Calculated properties

ordered Sn0.0625Ge0.75Si0.1875 (space group Pm, monoclinic), neutral V(Si) (site 3 of 3), supercell size: 32 atoms, reference: pure elements
functional: optB88-vdW
formation enthalpy: 0.88 eV

Nb2MgCa3N6 (space group P1, triclinic)
functional: DFT (r2SCAN)
average distance from Mg to its 5 nearest neighbors: 2.319 Å

HfSeH2 (space group R3m)
functional: evGW0@r²SCAN
computed band-gap energy: 1.51 eV

Pb6S2TeSe3 (space group Cm, monoclinic)
functional: MACE-MPA-0 (machine-learned potential)
incompressibility: 41 GPa

SbAs5S3Se6 (space group Cm, monoclinic)
functional: HSE06+D3(BJ)
strong-absorption edge at α = 10 × 10⁴ cm⁻¹: 1.474 eV
reflectivity at 589 nm: 53.76 %
optical constant n at 589 nm: 5.641
extinction coefficient at 589 nm: 2.166
optical constant n at 193 nm: 0.715
extinction coefficient at 193 nm: 1.862

Nb3ScBa4O12 (space group Im-3m, cubic), neutral V(Ba), calculated in a cell of 40 atoms
functional: PBEsol+DMFT
long-time d-shell moment in the paramagnet (maximum over sites): 0.188 Bohr magnetons
largest instantaneous d-shell moment m_inst: 1.398 Bohr magnetons

Cs2SiH6 (space group P-3m1)
functional: PBEsol+D3
directional harmonic mean hole mass ⟨1/m_h*⟩⁻¹: 1.314 m₀

Sn2Sc6O(111) slab (space group Fm-3m, cubic), 5.1 Å slab
functional: DFT (r2SCAN)
average nearest-neighbor distance: 2.439 Å
geometric slab thickness excluding atomic radii: 2.717 Å
shortest interatomic distance: 2.231 Å

In2Si2O7 (space group C2/m)
functional: DFT (PBEsol)
incompressibility: 162 GPa

Mg2STe (space group R3m), (11-20) surface, 12.8 Å film
functional: WC
electron affinity (EA): 3.53 eV

ordered Zr0.5Ti0.5S2 (space group P2/m, monoclinic), two-dimensional structure, 2L
functional: HSE06+D3
electron affinity (EA): 5.51 eV

AgSr2SbO6 (space group I4/m, tetragonal)
functional: DFT (PBEsol)
remark: doubtful
static dielectric constant: 19.3

In2S3 (space group Cc)
functional: PET-OMat-S+D3(BJ) (machine-learned potential)
ΔE_f: -0.65 eV/atom
experiment: In2S3 (I41/amd): formation enthalpy -360 kJ/mol (298 K, thermochemical tables)

Ni2SiO4 spinel, H(O), H doping level: 12.5%
functional: WC
total spin magnetic moment of the cell: 7 Bohr magnetons
largest on-site spin moment: 1.606 Bohr magnetons

RhMnTiGe(110) slab (space group F-43m, cubic), 12.6 Å slab
functional: BEEF-vdW
E_vac − E_F: 4.54 eV

double perovskite WMnCa2O6
functional: r²SCAN0
remark: not the ground state
computed maximum bandgap in the neighbourhood of the Fermi energy: 3.492 eV
computed E_gap (HOMO-LUMO): 3.492 eV
largest on-site spin moment: 4.415 Bohr magnetons
experiment: ordered moment 4.91 μB (for Mn, 1.9 K, neutron powder diffraction)

Mo3NbSe4Te4 (space group P3m1, trigonal)
functional: vdW-DF-cx
density of electronic states g(E) within roughly 0.4 eV on either side of the Fermi level: 0.332 states/eV per atom

Sc2Ba2Sb2P (space group I4/mmm, tetragonal)
functional: DFT (PBEsol)
computed band-gap energy: 0.00 eV

BiRhBa2N (space group P4/mmm, tetragonal), B(N), 1 out of 6
functional: SOGGA
density of electronic states g(E) within roughly 0.4 eV on either side of the Fermi level: 0.545 states/eV per atom

Ta2Mo2CN (space group P-3m1), (11-20) surface, 9.3 Å film
functional: MACE-MPA-0 (machine-learned potential)
E_surf: 2.47 J m⁻²

ordered Cd0.6Zn0.4S0.4Te0.6(100) slab (space group Imm2, orthorhombic), 8.6 Å slab
functional: PET-OMAD-S (machine-learned potential)
E_surf: 0.28 J m⁻²

GaPt12Mn3 (space group P4/mmm, tetragonal), Ir(Pt) (site 3 of 5), Ir doping level: 8.33%
functional: PBEsol+DMFT
long-time d-shell moment in the paramagnet (maximum over sites): 3.876 Bohr magnetons
largest instantaneous d-shell moment m_inst: 3.993 Bohr magnetons

BiSn3Ag4Ba2 (space group P-4m2, tetragonal), In(Sn) (4-fold site), 1 out of 12
functional: DFT (PBEsol)
density of electronic states g(E) within roughly 0.4 eV on either side of the Fermi level: 0.450 states/eV per atom

WPdP2 (space group P6_3/mmc, hexagonal), C(P), 1 out of 16
functional: hybrid DFT (HSE06)
substitution energy E_sub: 2.28 eV